First-principles data

monoclinic Au3Ag2In2Sn3 [Pm] was studied in PBEsol, where its formation enthalpy equals -0.06 eV atom⁻¹.
Within PBE+U, rhombohedral Be6GdAu3Al [R-3c] is found to have a maximum site-projected spin moment of 6.920 μB.
cubic HfSiO4 [F-43m] was studied in PBE, where its calculated direct band gap equals 4.792 eV.
When unstrained TiH2 (Fm-3m) is measured, the volume is 7.25 Å³/atom (diffraction). δ-TiH2 [Fm-3m] (-2.25% biaxial strain in the (110) plane) was studied in PET-OMat-S (machine-learned potential), where its atomic volume equals 7.1 Å³/atom.
hexagonal WReS4 [P-6m2] was studied in r²SCAN+D3(BJ), where its atomic volume equals 18.0 Å³/atom.
tetragonal CuZn2ScSe4 [I-42m] (-3% biaxial strain in the (001) plane) was studied in PET-OMAD-S (machine-learned potential), where its atomic volume equals 22.5 Å³/atom.
Within HSE06@PBE, Mo4SSeTe6 [Pm] (-1.5% uniaxial strain along [010]) is found to have a calculated VBM–CBM gap of 1.05 eV.
TiO2-II (+1.2% biaxial strain in the (010) plane) was studied in GFN1-xTB (tight binding), where its total energy per atom referenced to zero strain equals 2.290 meV per atom and its ⟨σ_∥⟩ (tension positive) equals 3.284 GPa.
Within PBEsol, trigonal YInGa2O6 [P-3m1] (+3% biaxial strain in the (0001) plane) is found to have a cell parameter a of 3.517 angstrom, a cell parameter along the c axis of 11.42 angstrom, a mass per unit volume of 5.960 g/cm3, a mean nearest-neighbour (NN) spacing of 1.988 angstrom, a shortest center-to-vertex distance in the Ga coordination polyhedron of 1.881 angstrom and a d_max from Ga to its first coordination shell of 2.031 angstrom.
tetragonal NaCa2V3O10 [P4/mmm] was studied in MACE-MPA-0 (machine-learned potential) (remark: without LO-TO splitting), where its top zone-centre optical mode equals 999 cm⁻¹.
orthorhombic Hg3SiTe [Pmmm] was studied in LDA, where its lowest optical-branch frequency at the BZ center (negative for an imaginary mode) equals 26.48 cm⁻¹.
tetragonal TaNbO5 [I4mm] was studied in GLLB-SC (remark: doubtful), where its CBM effective mass equals 0.54 m_e.
trigonal ordered Sn0.25Ge0.75 [P-3m1] (+4.5% biaxial strain in the (0001) plane) was studied in PBEsol, where its total energy per atom referenced to zero strain equals 40.55 meV per atom and its ⟨σ_∥⟩ (tension positive) equals 5.162 GPa.
Within PBE, Li5PS4Cl2 [Amm2] (+1.5% uniaxial strain along [010], other dimensions held) (remark: doubtful) is found to have a harmonic mean of the directional hole effective masses of 1.627 m_e.
Within LDA, half-Heusler TaFeSb [F-43m] is found to have a c44 of 82.29 GPa, a Hill-averaged Poisson ratio of 0.291, a longitudinal sound velocity v_l (polycrystalline) of 5.308 km s⁻¹, a v_t (polycrystal) of 2.883 km s⁻¹ and a θ_D from elastic constants of 374.6 K.
Within PBE, trigonal Pb2MgF6 [P-3m1] is found to have an atomic volume of 15.6 Å³/atom.
Within PBE+U, orthorhombic KCuNiO2 [Cmcm] is found to have a formation enthalpy of -0.92 eV atom⁻¹.
Within PBE, rhombohedral ordered FeGe0.25Si0.75 [R3] (+3% biaxial strain in the (0001) plane, other dimensions held) (remark: doubtful) is found to have a total density of states (TDOS) at E_F of 0.821 states/eV per atom.
trigonal KTlBr2 [P-3m1] was studied in PBEsol, where its atomic volume equals 35.1 Å³/atom.
Measurements on unstrained SiO2 (C2221) find a volume of 15.08 Å³/atom (diffraction). orthorhombic tridymite (SiO2) [C222_1] (-1.5% uniaxial strain along [010]) was studied in PET-OMAD-S (machine-learned potential), where its atomic volume equals 15.2 Å³/atom.
Within LDA, nevskite (BiSe) (+1% biaxial strain in the (0001) plane) is found to have a total energy per atom referenced to zero strain of 1.392 meV per atom and a ⟨σ_∥⟩ (tension positive) of 0.810 GPa.
Within SCAN, rhombohedral HfNbO4 [R-3m] (remark: doubtful: it includes the strain energy of another functional's geometry) is found to have a formation enthalpy of -3.13 eV atom⁻¹.
Within PBEsol, tetragonal VW [I4_1/amd] (-3% biaxial strain in the (001) plane) is found to have an atomic volume of 14.0 Å³/atom.
Within PBEsol, MnFeNi6 [P4/mmm] is found to have a cell parameter a of 3.499 angstrom, a cell parameter along the c axis of 7.005 angstrom, a mass per unit volume of 8.964 g/cm3, a mean nearest-neighbour (NN) spacing of 2.461 angstrom, a shortest center-to-vertex distance in the Ni coordination polyhedron of 2.456 angstrom and a d_max from Ni to its first coordination shell of 2.495 angstrom.
Within PBEsol, Ag3As [P63cm] is found to have an electronic density of states near the Fermi level (within about 0.4 eV) of 0.244 states/eV per atom.
Within MACE-MPA-0 (machine-learned potential), cubic Ti4C3N [Pm-3m] is found to have an atomic volume of 10.0 Å³/atom.
FeNiB2 [Amm2] (+1% uniaxial strain along [010]) was studied in r2SCAN, where its total magnetic moment per atom equals 0.36 Bohr magnetons per atom.
Ag2MnV3O8 [R3m] was studied in PBE (remark: not the ground state; doubtful), where its harmonic mean of the directional hole effective masses equals 4.346 m_e.
Within PBEsol, Ti3C2Ta [P63/mmc] is found to have a formation enthalpy of -0.62 eV atom⁻¹.
Within PBE, rhombohedral Mg2TiSiO6 [R3] (+3% uniaxial strain along [0001]) is found to have an atomic volume of 10.0 Å³/atom.
Within MACE-MPA-0 (machine-learned potential), CuAu-I ordered Ga0.5In0.5As [P-4m2] is found to have an atomic volume of 26.8 Å³/atom.
α-BiB3O6 [C2] (-2.4% uniaxial strain along [001], other dimensions held) was studied in PBEsol, where its total energy per atom referenced to zero strain equals 4.885 meV per atom and its stress along the uniaxial loading direction (positive for tension) equals -5.191 GPa.